DFT results

DFT (LDA) predicts that ordered In0.25Al0.75Sb (No. 25) (ε_[100] = +0.8%, uniaxial) has an average volume per atom of 30.0 A^3/atom.

PET-OMAD-S+D3(BJ) (machine-learned potential) predicts that SrSc2O4 (strontium scandium oxide) (No. 63) has an average volume per atom of 12.1 A^3/atom.

DFT (LDA) predicts that CdSiSb2 (No. 122) has an average volume per atom of 28.7 A^3/atom.

r2SCAN+SOC predicts that Cu2InSb2 (copper indium antimonide) (No. 164) has an average volume per atom of 22.2 A^3/atom.

DFT-PBEsol predicts that Ba2CaTaSe6 (C2/m) has an average volume per atom of 27.9 A^3/atom.

DFT-r2SCAN predicts that intermetallic CaAuZn2 (No. 160) has an average volume per atom of 21.3 A^3/atom.

PBEsol+D3(BJ)-ATM predicts that RbMgH2F (No. 123) has an average volume per atom of 13.0 A^3/atom.

DFT-PBEsol predicts that Sr2CaMoO6 (C2/m) has an average volume per atom of 13.6 A^3/atom. As measured, Sr2CaMoO6 (P21/c) has a volume of 13.79 Å³/atom (diffraction).

DFT-PBEsol predicts that intermetallic FePtNi10 (No. 12) (ε_[010] = -0.8%, uniaxial) has an average volume per atom of 10.9 A^3/atom.

OFR2 predicts that ordered Mg0.25Cd0.75Te0.5S0.5 (No. 42) has an average volume per atom of 28.7 A^3/atom.

PET-MAD-S 1.6 (machine-learned potential) predicts that CaBe5As4 (calcium beryllium arsenide) (No. 164) has an average volume per atom of 15.7 A^3/atom.

r2SCAN-L gives BaLu2O3 (barium lutetium oxide) (No. 164) an average volume per atom of 15.5 A^3/atom.

DFT-PBEsol predicts that YTiSi (yttrium titanium silicide) (No. 129) has an average volume per atom of 20.0 A^3/atom.

DFT-HSE06 predicts that Sr2ScAgO4 (strontium scandium silver oxide) (No. 123) has an average volume per atom of 16.9 A^3/atom.

DFT-PBEsol predicts that Be2SnSiAs4 (I-4) (-1.6% biaxial strain in the (110) plane) has an average volume per atom of 19.8 A^3/atom.

PET-OMat-S (machine-learned potential) predicts that Ti2CoPtNi2Zn2 (C222) has an average volume per atom of 13.2 A^3/atom.

DFT-PBEsol gives ordered Hf2Se0.5S0.5 (No. 38) an average volume per atom of 19.6 A^3/atom.

WC gives CdZn5S4Te2 (No. 156) an average volume per atom of 23.4 A^3/atom.

DFT-r2SCAN predicts that stannite Cu2HgGeS4 (ε_[110] = -1.5%, uniaxial) has an average volume per atom of 19.8 A^3/atom. In experiments on unstrained Cu2HgGeS4 (I-42m), the volume is 19.84 Å³/atom (diffraction).

PET-MAD-S 1.6 (machine-learned potential) gives ordered Mg0.5Zn0.5O (No. 186) (at 9 gigapascals) an average volume per atom of 11.1 A^3/atom.

TM gives intermetallic HfIr2In (No. 225) an average volume per atom of 16.8 A^3/atom.

optPBE-vdW gives intermetallic CuPtSn8 (No. 21) an average volume per atom of 25.3 A^3/atom.

DFT-r2SCAN predicts that intermetallic MgCu (No. 123) has an average volume per atom of 15.2 A^3/atom.

DFT-r2SCAN gives Ti3As4 (titanium arsenide) (No. 62) an average volume per atom of 18.4 A^3/atom.